First-principles data

ScAuGe (space group Pnma) by r2SCAN+D4 → theoretical band gap E_g 0.00 eV
Sb4Te2S (space group R-3m) by vdW-DF3-opt2 → theoretical band gap E_g 0.00 eV
SnGeSiS6 (space group P1), no spin by r2SCAN+rVV10 → theoretical band gap E_g 1.48 eV
Rb2SrBeH6 (space group P-1) by r2SCAN → theoretical band gap E_g 3.28 eV
barium disulfide (BaS2) (space group I4/mcm) by DD-r2SCANH with spin-orbit coupling → theoretical band gap E_g 2.86 eV; vs experiment: BaS2 (C2/c): band gap = 2.7 eV (film, 295 K, optical transmission)
Ga5Ge2Bi (space group P21) by r2SCAN → theoretical band gap E_g 0.00 eV
LaCoHf2N4 (space group P2/c) by r2SCAN → theoretical band gap E_g 0.97 eV
Ti7V17O56 (space group P-1) by r2SCAN+U → theoretical band gap E_g 0.99 eV
Al4TiO8 (space group R-3m) by HSE06 → theoretical band gap E_g 3.07 eV
sinhalite (MgAlBO4) by r2SCAN+rVV10 → theoretical band gap E_g 7.17 eV
NaPdZn (space group Imma) by r2SCAN → theoretical band gap E_g 0.00 eV
Ti2VSiP5 (space group P3m1) by r2SCAN+rVV10 → theoretical band gap E_g 0.00 eV